DFT results

Formula & Space group & Case & lab value & Method & Remark & Volume [Å³/atom] \\
\hline
Hg3 Mg1 Se1 Te3 & R3m & - & - & r²SCAN & - & 34 \\
SnSb2Te4 & R-3m & - & volume = 31.94 Å³/atom (diffraction) & LDA & - & 31 \\
Cd2 Hg1 Mg1 Te4 & I-42m & - & - & PET-OMAD-S (machine-learned potential) & - & 34 \\
Ge3 Ni1 Pd2 Ti3 & Amm2 & uniaxially strained by +3% along [100] & - & GGA-PBEsol & - & 15 \\
Nb2 Pt1 Ta2 & Cm & - & - & r²SCAN & - & 17 \\
Ag1 Ti4 Zn1 & P4/mmm & - & - & GGA-PBEsol & - & 16 \\
C5 Mo2 Si2 Ti1 & P3m1 & - & - & HSE & - & 12 \\
Li2 Pt1 Sn1 & F-43m & - & - & HISS & - & 16 \\
Fe1 La2 Li1 O6 & R-3 & - & - & MACE-MPA-0 (machine-learned potential) & not the ground state & 12 \\
Na2LiGaI4 & I4/mmm & - & - & WC & - & 31 \\
CuIn2 & R-3m & - & - & GGA-PBEsol & - & 21 \\
H1 N1 Sr1 & I4mm & - & - & HSE & - & 14 \\
In2 Ni1 & Fm-3m & - & - & HSE & - & 20 \\
Zn9AlGa2 & P-1 & - & - & r²SCAN & - & 15 \\
Na3As-type trilithium phosphide & - & - & volume = 14.63 Å³/atom (167 K, diffraction) & r²SCAN & - & 15 \\
GaSeH & P1 & - & - & HSE06+D3(BJ) & - & 20 \\
CaMg2Bi2 & P-3m1 & +1.5% biaxial strain in the (0001) plane & unstrained CaMg2Bi2 (P-3m1): volume = 29.57 Å³/atom (173 K, diffraction) & vdW-DF3-opt2 & - & 30 \\
Mn1 S4 Se2 W2 & P3m1 & - & - & r2SCAN+rVV10 & not the ground state & 19 \\
W2TiMoTe8 & P-6m2 & +1.5% uniaxial strain along [11-20] & - & r2SCAN+rVV10 & - & 26 \\
Al1 As4 B1 Ga1 In1 & Pm & at 3 gigapascals & - & GGA-PBEsol & - & 21 \\
Ga2Al3P4As & Imm2 & +1.2% biaxial strain in the (010) plane & - & LDA & - & 21 \\
F6 Fr3 La1 & I4/m & - & - & r²SCAN & - & 27 \\
3R-tantalum(IV) sulfide & - & under biaxial strain of +2% in the (0001) plane & unstrained TaS2 (Fmm2): volume = 35.06 Å³/atom (diffraction) & r2SCAN+rVV10 & - & 20 \\
As1 C1 Ti2 & P63/mmc & - & - & SevenNet-0 (machine-learned potential) & - & 13 \\